Computed values

According to DFT (LDA), NdAlGe (I4<sub>1</sub>md) has a volume of 21.1 Å³/atom.

At the HSEsol level, L12 Mn<sub>3</sub>Ir shows an energy of formation of -0.34 eV/atom.

At the DFT (LDA) level, C15 YIr<sub>2</sub> shows a lattice constant a of 7.444 Å. As measured, it has a = 7.524 Å (C15 Cu2Mg type).

According to OFR2, BeTe (F-43m) has an isotropic shear modulus of 40.1 GPa, an isotropic Young's modulus of 98.0 GPa, an isotropic Poisson's ratio of 0.223, an elastic constant C11 of 97.9 GPa, an elastic constant C12 of 39.4 GPa and an elastic constant C13 of 39.4 GPa. Experiment gives BeTe (F-43m) a C11 of 89 GPa (film, Raman frequencies of folded acoustic phonons).

According to mTASK, BiSeI (Pnma) (on the r2SCAN+rVV10 structure) has a calculated band gap of 2.55 eV. Experiment gives it an optical gap of 1.28 eV (optical absorption).

At the revTPSS level, indium(III) bromide (InBr<sub>3</sub>) (C2/m) (remark: it relaxed far from the starting structure) shows a volume of 40.4 Å³/atom. In experiments on it, the volume is 30.33 Å³/atom (diffraction).

At the DFT-HSE06 level, BaHgS<sub>2</sub> (Pmc2<sub>1</sub>) shows a lattice constant a of 4.236 Å, a lattice constant b of 14.467 Å and a lattice constant c of 7.397 Å. In the lab, it shows a = 4.217, b = 14.409, c = 7.335 Å (296 K, diffraction, on the paper's own axes).

At the DFT-PBEsol level, B1 tantalum monocarbide shows an energy of formation of -0.67 eV/atom. As measured, it has a formation enthalpy of -35 kcal/mol (298 K).